LDA+SOC run on Ni₂CuSn [I4/mmm], -1% biaxial strain in the (001) plane finished: density of states within about 0.2 eV of the Fermi level = 0.541 states/eV per atom, mean Fermi velocity = 5.314 10⁵ m/s
DFT (PBEsol) run on Nb₄VC₂N₃ [P6̄m2] finished: bulk modulus = 317 GPa
DFT (PBEsol) run on ZrSi₂CGe₂ [Imm2], +3% biaxial strain in the (100) plane, other dimensions held finished: calculated band gap = 0.0 eV
DFT (PBEsol) run on TiSi4C5 [Imm2] finished: energy of formation = -0.2 eV/atom
MACE-MPA-0 (machine-learned potential) run on NbRuPdCu [Pmmm] finished: bulk modulus = 230 GPa
DFT (PBEsol) run on Si₄GeSn₃ [P4̄3m] finished: energy of formation = 0.1 eV/atom
r2SCAN+D3(BJ)+SOC run on YZrN2 [R-3m] finished: volume = 13 Å³/atom
SOGGA run on CaLaAuIn [F-43m] finished: energy of formation = -0.6 eV/atom
HSE06 hybrid DFT run on A15 Ta3Ge [Pm-3n] finished: density of states within about 0.2 eV of the Fermi level = 0.896 states/eV per atom
PBEsol+DMFT run on MgMn4Sn [F-43m] finished: largest lasting moment of a d shell in the paramagnet = 1.274 μB, largest instantaneous moment of a d shell = 2.354 μB, mass enhancement of the quasiparticles = 2.874
r2SCAN+rVV10 run on KLi₆BiO₆ [R3̄m] finished: volume = 11 Å³/atom; vs expt.: volume = 10.65 Å³/atom (293 K, diffraction)
DFT (PBEsol) run on Tl₃GaP₄ [Pm] finished: energy of formation = 0.1 eV/atom
PET-MAD-S 1.6 (machine-learned potential) run on Nb3Rh [Pm-3n], +0.75% biaxial strain in the (001) plane finished: lowest optical phonon at the zone centre (negative if imaginary) = 116.5 cm⁻¹
r2SCAN meta-GGA run on Cu₂ZnGeTe₃Se [P1] finished: volume = 26 Å³/atom
r2SCAN meta-GGA run on α-Ti [P6₃/mmc], -2.4% uniaxial strain along [1-100] finished: density of states within about 0.2 eV of the Fermi level = 0.967 states/eV per atom, mean Fermi velocity = 3.023 10⁵ m/s, Drude plasma energy (mean over directions) = 3.905 eV, resistivity times mean free path, ρλ (mean over directions) = 11.87 10⁻¹⁶ Ω m², energy relative to the unstrained cell = 4.946 meV/atom, uniaxial stress, positive in tension = -3.577 GPa; vs expt.: unstrained Ti (P63/mmc): plasma energy = 2.52 eV (Drude fit by eye to infrared optical constants)
DFT (PBEsol) run on Hg₂Pb₂SSeTe₂ [Cmm2] (remark: without LO-TO splitting) finished: top optical phonon = 228 cm-1